wurtzite BP [P63mc], +1.6% biaxial strain in the (11-20) plane by PBEsol → bulk modulus 152 GPa [lab value: unstrained BP (F-43m): bulk modulus = 172 GPa]
MoNb2Ru [P4/mmm] by r2SCAN (remark: without LO-TO splitting) → top optical phonon 266 cm⁻¹
tetragonal lead(II) titanate, biaxially strained by -2.4% in the (001) plane by GW (G₀W₀@PBE) → calculated smallest direct gap 4.610 eV
CaF2-type nickel disilicide, under uniaxial strain of -0.75% in the [001] direction by PBEsol → volume 13 Å³ per atom [lab value: unstrained NiSi2 (Fm-3m): volume = 13.17 Å³/atom (diffraction)]
Ni2Si2Y [I4/mmm] by MACE-MPA-0 (machine-learned potential) → energy of formation -0.9 eV per atom
alpha-elemental boron [R-3m] by PBEsol → lowest optical phonon at the zone centre (negative if imaginary) 489.1 cm⁻¹, mean lattice thermal conductivity at 300 K 114.1 W/(m K), lattice thermal conductivity across the c axis at 300 K 88.57 W/(m K), lattice thermal conductivity along the c axis at 300 K 165.1 W/(m K), mean lattice thermal conductivity at 300 K with a single isotope of each element 133.1 W/(m K) [lab value: B (phase not stated): thermal conductivity = 27.7 W/(m K) (300 K), thermal conductivity = 27 W/(m K) (300 K)]
hexagonal rhenium diboride by PET-OMAD-S (machine-learned potential) → lowest optical phonon at the zone centre (negative if imaginary) 146.7 cm⁻¹
galena (lead monosulfide) by PBEsol → volume 26 Å³ per atom [lab value: volume = 25.86 Å³/atom (120 K, diffraction)]
AsB3N2 [I-4m2], biaxially strained by +1.6% in the (001) plane by PBE → volume 8 Å³ per atom
zinc-blende ZnSe [F-43m] by PBE → calculated band gap 1.1 eV [lab value: band gap = 2.67 eV (300 K, direct)]
CrB-type nickel monoboride, (100) biaxial strain, ε_∥ = -3.6%, ε_⊥ = 0 by AM05 → density of states within about 0.2 eV of the Fermi level 0.259 states/eV per atom, mean Fermi velocity 4.695 10⁵ m/s, energy relative to the unstrained cell 46.32 meV/atom, mean in-plane stress, positive in tension -28.76 GPa
rutile MgF2 [P42/mnm], at 6 GPa by GLLB-SC → calculated band gap 13.0 eV [lab value: MgF2 (P42/mnm) at ambient pressure: band gap = 12.2 eV]
body-centered cubic molybdenum by PBEsol → bulk modulus 281 GPa [lab value: bulk modulus = 273 GPa (bcc, powder, 300 K, synchrotron XRD in diamond anvil cell)]
CaZn2As2 [P-3m1] by PBEsol → bulk modulus 64 GPa
B1 silver monochloride by r2SCAN → calculated band gap 1.4 eV [lab value: band gap = 3.2 eV (298 K)]
wurtzite cadmium(II) selenide [P6_3mc] by HSE06 → calculated band gap 1.6 eV [lab value: band gap = 1.75 eV (hexagonal)]